We ran BEEF-vdW on monoclinic Sr$_{2}$Au$_{4}$ZnAgAl$_{4}$ (space group C2/m) and found that its volume is 21.8 Å³/atom.
We ran r²SCAN on MgNiAgIn (space group F-43m) and found that its volume is 16.5 Å³/atom.
When Y2O2BrI (space group P4mm) (+6.75% shear strain between [110] and [001]) is calculated with HSE06+D3 (remark: without LO-TO splitting), the highest zone-center phonon frequency is 538 cm-1.
We ran HSE06 on Ba2CuAgCd2S5 (space group Cm) and found that its lowest optical phonon at the zone centre (negative if imaginary) is 38.10 cm⁻¹.
We ran MS-B86bl on monoclinic CuGaSeS (space group Cc) and found that its formation energy is -0.44 eV/atom.
We ran B3LYP on stannite-type CuMn2InSe4 (space group I-42m) (remark: without LO-TO splitting) and found that its highest zone-center phonon frequency is 207 cm-1.
When tetragonal MgTaSb (space group P4/nmm) is calculated with PBEsol, the resistivity times mean free path, ρλ (along c) is 32.99 10⁻¹⁶ Ω m².
We ran LDA on hexagonal SrPdO$_{3}$ (space group P6$_{3}$mc) and found that its hole mass (harmonic mean over directions) is 2.355 m_e.
Experiment gives unstrained MgGa2Se4 (R-3m) a band gap of 2.2 eV (290 K, optical absorption). We ran LDA on rhombohedral MgGa$_{2}$Se$_{4}$ (space group R$\bar{3}$m) (using the MgAl$_{2}$Se$_{4}$ cell parameters) (remark: doubtful: the gap is so narrow that the bands may be crossed or inverted) and found that its calculated band gap is 0.13 eV.
When YInSe3 (space group Pnma) is calculated with r²SCAN, the hole mass (harmonic mean over directions) is 0.456 m_e.
We ran r²SCAN+rVV10 on monoclinic ordered Sn$_{0.1}$Si$_{0.3}$Ge$_{0.6}$ (space group Cm) (+3.38% [010]/[100] shear strain) and found that its energy relative to the unstrained cell is 3.474 meV/atom and its shear stress is 1.444 GPa.
When trigonal Cd$_{6}$SSe$_{2}$Te$_{3}$ (space group P3m1) is calculated with PBEsol, the shear modulus (Hill average) is 13.84 GPa, the Young's modulus (Hill average) is 37.76 GPa, the elastic constant C11 is 65.21 GPa, the elastic constant C12 is 38.86 GPa, the elastic constant C13 is 33.33 GPa and the elastic constant C33 is 75.68 GPa.